DFT results

According to PBE0, AgCuIn2Te4 (I-4, tetragonal) (at p = 4 GPa) (remark: without LO-TO splitting) has a maximum zone-center phonon frequency (no LO-TO splitting) of 195 cm⁻¹. At the PET-OMat-S (machine-learned potential) level, Ge5C3 (Cm) (+2% biaxial strain in the (001) plane) (remark: without LO-TO splitting) shows a maximum zone-center phonon frequency (no LO-TO splitting) of 868 cm⁻¹. At the LDA level, CdGaBiSe (R3m) (remark: without LO-TO splitting) shows a maximum zone-center phonon frequency (no LO-TO splitting) of 226 cm⁻¹. At the rVV10 level, ZrNb2WS8 (P3m1, trigonal) (remark: without LO-TO splitting) shows a maximum zone-center phonon frequency (no LO-TO splitting) of 392 cm⁻¹. According to PBEsol, Ti2VAu (P42/mmc) (remark: without LO-TO splitting) has a maximum zone-center phonon frequency (no LO-TO splitting) of 356 cm⁻¹. At the PBEsol level, BeHgS2 (Cm, monoclinic) ((001) in-plane biaxial strain of +1.5%, no out-of-plane cell relaxation) (remark: without LO-TO splitting) shows a maximum zone-center phonon frequency (no LO-TO splitting) of 534 cm⁻¹. According to r2SCAN, AgMnO2 (C2/m, monoclinic) (remark: not the ground state; without LO-TO splitting) has a maximum zone-center phonon frequency (no LO-TO splitting) of 640 cm⁻¹. According to SevenNet-l3i5 (machine-learned potential), Co2NiGe2 (R3m) (+1.6% uniaxial strain along [11-20]) (remark: without LO-TO splitting) has a maximum zone-center phonon frequency (no LO-TO splitting) of 264 cm⁻¹. Experiment gives CuSbS2 (orthorhombic chalcostibite, Pnma) a highest zone-centre phonon of 332 cm⁻¹ (film, Raman spectroscopy). According to PBEsol, chalcostibite CuSbS2 (Pnma) (-1.2% biaxial strain in the (100) plane) (remark: without LO-TO splitting) has a maximum zone-center phonon frequency (no LO-TO splitting) of 353 cm⁻¹. According to r2SCAN, CdHg3Te4 (R3m) (at 2 GPa) (remark: without LO-TO splitting) has a maximum zone-center phonon frequency (no LO-TO splitting) of 157 cm⁻¹. According to PET-OMAD-S (machine-learned potential), Ta9Sn2Pb (C2/m) (remark: without LO-TO splitting) has a maximum zone-center phonon frequency (no LO-TO splitting) of 210 cm⁻¹. At the vdW-DF-C09 level, CoAl2 (Fm-3m) (remark: without LO-TO splitting) shows a maximum zone-center phonon frequency (no LO-TO splitting) of 334 cm⁻¹. At the r2SCAN level, VAg (P4/nmm, tetragonal) (at p = 16 GPa) (remark: without LO-TO splitting) shows a maximum zone-center phonon frequency (no LO-TO splitting) of 299 cm⁻¹. According to PBEsol, CaZnAl (F-43m) (remark: without LO-TO splitting) has a maximum zone-center phonon frequency (no LO-TO splitting) of 222 cm⁻¹. In experiments on SiC (3C (zinc blende), F-43m) at ambient pressure, the highest zone-centre phonon is 797.5 cm⁻¹ (292 K, FTIR reflectance). According to r2SCAN, 10H-SiC (P3m1, trigonal) (at p = 16 GPa) (remark: without LO-TO splitting) has a maximum zone-center phonon frequency (no LO-TO splitting) of 1031 cm⁻¹. According to PET-OMAD-S (machine-learned potential), TiPdRhGa (I-4m2, tetragonal) (remark: without LO-TO splitting) has a maximum zone-center phonon frequency (no LO-TO splitting) of 247 cm⁻¹. According to PET-OMAD-S (machine-learned potential), V2AlC (R-3m, rhombohedral) (remark: without LO-TO splitting) has a maximum zone-center phonon frequency (no LO-TO splitting) of 721 cm⁻¹. According to PBEsol, NaSnH (P2_1/m, monoclinic) (remark: without LO-TO splitting) has a maximum zone-center phonon frequency (no LO-TO splitting) of 1376 cm⁻¹. At the PET-OMAD-S (machine-learned potential) level, Rb2AuAgTe2 (C2/m) (remark: without LO-TO splitting) shows a maximum zone-center phonon frequency (no LO-TO splitting) of 226 cm⁻¹. At the PET-MAD-S 1.6 (machine-learned potential) level, Ta2Nb (I4/mmm, tetragonal) (remark: without LO-TO splitting) shows a maximum zone-center phonon frequency (no LO-TO splitting) of 151 cm⁻¹. In the lab, SrC2 (I4/mmm) shows a highest zone-centre phonon of 1850 cm⁻¹ (powder). At the PET-MAD-S 1.6+D3(BJ) (machine-learned potential) level, SrC2 (C2/m, monoclinic) (remark: without LO-TO splitting) shows a maximum zone-center phonon frequency (no LO-TO splitting) of 1924 cm⁻¹. At the r2SCAN level, InGaAs2O8 (P-1, triclinic) (remark: without LO-TO splitting) shows a maximum zone-center phonon frequency (no LO-TO splitting) of 799 cm⁻¹. At the HSE06 level, Ca2Ag3Au (R-3m, rhombohedral) (in the unit cell of Ca2Pd3Au) (remark: without LO-TO splitting) shows a maximum zone-center phonon frequency (no LO-TO splitting) of 245 cm⁻¹. At the r2SCAN level, CuPdAg4 (Pmmm, orthorhombic) (remark: without LO-TO splitting) shows a maximum zone-center phonon frequency (no LO-TO splitting) of 187 cm⁻¹.